First-principles data

Al3Ga8Ca3 (Immm, no. 71) | DFT (r2SCAN) | volume per atom: 19.3 Å^3/atom
Pb3AgZr5 (P63/mcm, no. 193) | DFT (r2SCAN) | volume per atom: 22.4 Å^3/atom
PuNa2RbI6 (R3, no. 146) | r2SCAN+rVV10 | volume per atom: 42.2 Å^3/atom
NpRbCs2Cl6 (P21/c, no. 14) | r2SCAN+rVV10 | volume per atom: 36.6 Å^3/atom
LaLi2KBr6 (R3, no. 146) | r2SCAN+rVV10 | volume per atom: 29.4 Å^3/atom
Nb2Co2Pt (P4/mbm) | DFT (r2SCAN) | volume per atom: 14.1 Å^3/atom
Cd2Ag3Sr (P6/mmm, no. 191) | DFT (r2SCAN) | volume per atom: 22.9 Å^3/atom
C15H16Cl4S2Sn (C2/c) | r2SCAN+rVV10 | volume per atom: 12.2 Å^3/atom
AlZn3Cu4Y2 (P-4m2, no. 115) | DFT (r2SCAN) | volume per atom: 16.7 Å^3/atom
AlCoFeB2 (Amm2, no. 38) | DFT (r2SCAN) | volume per atom: 8.9 Å^3/atom
TiLa2Na3S6 (C2/m, no. 12) | DFT (r2SCAN) | volume per atom: 23.4 Å^3/atom
P (P2/m, no. 10) | r2SCAN+rVV10 | volume per atom: 20.2 Å^3/atom; vs measured: P (Cmce): volume = 19.03 Å³/atom (293 K, diffraction)
Zn3Cu9Ca2 (C222, no. 21) | DFT (r2SCAN) | volume per atom: 14.4 Å^3/atom
LaCu2Si (P63/mmc) | DFT (r2SCAN) | volume per atom: 18.6 Å^3/atom
TiNa3KO4 (P-1, no. 2) | DFT (r2SCAN) | volume per atom: 15.7 Å^3/atom
Co6La12Sb (Im-3, no. 204) | DFT (r2SCAN) | volume per atom: 27.9 Å^3/atom
C11H9AgClN3S (P-1) | r2SCAN+rVV10 | volume per atom: 11.0 Å^3/atom
EuCa3N2I2 (Pm, no. 6) | DFT (r2SCAN) | volume per atom: 23.4 Å^3/atom
Mg4Ir2SnSi (P-6m2) | DFT (r2SCAN) | volume per atom: 18.0 Å^3/atom
Rb2Co2O3 (Pnma) | r2SCAN+U | volume per atom: 20.4 Å^3/atom; vs measured: volume = 20.31 Å³/atom (diffraction)
Mg2Sc6CN (Fm-3m, no. 225) | DFT (r2SCAN) | volume per atom: 19.0 Å^3/atom
Ga3Pd2Zr2 (C2/m, no. 12) | DFT (r2SCAN) | volume per atom: 17.0 Å^3/atom
Re2CrSr4O12 (R-3m, no. 166) | r2SCAN+U | volume per atom: 12.3 Å^3/atom
Cs2Sb (Pnma, no. 62) | r2SCAN+rVV10 | volume per atom: 47.2 Å^3/atom; vs measured: volume = 46.27 Å³/atom (diffraction)
PtGe2 (P21/c, no. 14) | DFT (r2SCAN) | volume per atom: 18.4 Å^3/atom; vs measured: PtGe2 (Pnnm): volume = 17.39 Å³/atom (diffraction)
Cu2Rh2Ni5 (C2/m, no. 12) | DFT (r2SCAN) | volume per atom: 11.6 Å^3/atom
Ru3CoSc4 (I4/mmm, no. 139) | DFT (r2SCAN) | volume per atom: 16.2 Å^3/atom
Ni3Ge4 (C2/m, no. 12) | DFT (r2SCAN) | volume per atom: 14.0 Å^3/atom
ZrCsBS4 (P21/m, no. 11) | DFT (r2SCAN) | volume per atom: 23.3 Å^3/atom
Tl2NaAsI6 (R3, no. 146) | r2SCAN+rVV10 | volume per atom: 38.5 Å^3/atom
Zn8Cu3Pt2 (C2/m, no. 12) | DFT (r2SCAN) | volume per atom: 14.8 Å^3/atom
Zn2SnF6 (P-31m) | DFT (r2SCAN) | volume per atom: 14.0 Å^3/atom